Calculated properties

CsInClBr in P4mm, no. 99 | HSE06@PBE | theoretical minimum direct energy gap: 3.678 eV
ZrSe2, sheet, -1.2% uniaxial strain along a shortest lattice vector | PBE0@PBE | theoretical minimum direct energy gap: 2.656 eV
alpha-Li3N, biaxially strained by +2% in the (0001) plane | PBEsol | theoretical minimum direct energy gap: 1.265 eV
BaPbTi2O6 in P4/mmm, on the lattice of BaPbSn2O6 | HSE03 | theoretical minimum direct energy gap: 2.834 eV
Ag3PS4 in I-42m, no. 121 | HSE06 | theoretical minimum direct energy gap: 2.351 eV; vs experiment: Ag3PS4 (Pmn21): band gap 2.43 eV (powder, diffuse reflectance)
Sr2ZrPbO6 in Fm-3m | HSE06@PBE | theoretical minimum direct energy gap: 4.530 eV
lead aluminum zirconium oxide PbAl2ZrO6 in R32, no. 155 | PW91 | theoretical minimum direct energy gap: 2.859 eV
Pb5SnS4Se2 in P1, no. 1, ε_biax = +1% in the (001) plane, all other strains zero | PBEsol (remark: doubtful: the gap is so narrow that the bands may be crossed or inverted) | theoretical minimum direct energy gap: 0.134 eV
calcium lead oxide Ca2PbO4 in Pbam, no. 55 | r²SCAN | theoretical minimum direct energy gap: 2.151 eV
lutetium aluminum nitride LuAlN2 in I4_1/amd, no. 141 | revPBE | theoretical minimum direct energy gap: 1.143 eV
cubic ZrO2 | GW (G₀W₀@PBE) | theoretical minimum direct energy gap: 5.120 eV; vs experiment: ZrO2 (monoclinic, P21/c): smallest direct gap 5.3 eV (electron energy loss spectroscopy)
hafnium zirconium titanium oxide HfZrTi2O8 in C222, no. 21, under uniaxial strain of +3% in the [010] direction | mBJ | theoretical minimum direct energy gap: 3.246 eV